First-principles data

BEEF-vdW run on Sc4HfTiO10 (Cm), neutral Sc vacancy (site 3 of 4), 48-atom cell, from the pure elements (remark: doubtful: it includes the strain energy of another functional's geometry) finished: formation enthalpy = 13.7 eV
DFT-LDA run on NiCu2Al (R3m), (11-20) surface, 5.2 Å film (remark: doubtful: it includes the strain energy of another functional's geometry) finished: E_surf = 2.1 J/m2
HSE run on Pt5Ta3 (Cmmm, no. 65) finished: average DOS within approximately ±0.4 eV of the Fermi level = 0.481 states/eV per atom
HISS run on FeCo3Si4 (R3), neutral Co-on-Si antisite (next to 5 Co, 2 Fe and 6 Si), 32-atom cell finished: average DOS within approximately ±0.4 eV of the Fermi level = 0.113 states/eV per atom, electron spin polarization in an energy window around EF = 72.48 %, net magnetic moment of the simulation cell (spin only) = 13 μB, largest local spin magnetic moment μ_spin = 1.883 μB
GGA-PBEsol run on LiBa2CuP2 (P-6m2), (11-20) surface, 10.7 Å film finished: E_surf = 0.8 J/m2
GGA-PBEsol run on Al3IrMg2 (P63/mmc, no. 194) finished: average DOS within approximately ±0.4 eV of the Fermi level = 0.398 states/eV per atom, Hill-averaged shear modulus GH = 53.38 GPa, E_Hill = 136.8 GPa, elastic tensor component C11 = 157.9 GPa, elastic tensor component C12 = 71.34 GPa, elastic tensor component C13 = 67.62 GPa
r²SCAN+D3(BJ)-ATM run on AlGa7Te3Se5 (P3m1, no. 156), Br_Se center (site 2 of 5), 1-in-15 replacement (remark: doubtful) finished: net magnetic moment of the simulation cell (spin only) = 0.250 μB, largest local spin magnetic moment μ_spin = 0.022 μB
r²SCAN run on beta-GaAgO2 finished: calculated direct gap Eg,dir = 0.802 eV [lab value: band gap 2.2 eV (powder)]
BEEF-vdW run on Zn4CaGe3 (P4/mmm, no. 123), V_Ge^× center (8-fold site), 32-atom simulation cell, with respect to the elemental phases (remark: doubtful: it includes the strain energy of another functional's geometry) finished: formation enthalpy = -0.4 eV
rVV10 run on ZrSn3S7Te (P3m1), neutral Sn vacancy (site 1 of 3), 36-atom cell finished: average DOS within approximately ±0.4 eV of the Fermi level = 0.111 states/eV per atom
r²SCAN+rVV10 run on KGeTe3(001) surface (P-1, no. 2), 13.0-Å-thick slab finished: ionization potential = 3.8 eV
DFT-LDA run on Cd3SSe2 (P63mc), (10-10) surface, 3.7 Å film (remark: doubtful: it includes the strain energy of another functional's geometry) finished: E_surf = 0.4 J/m2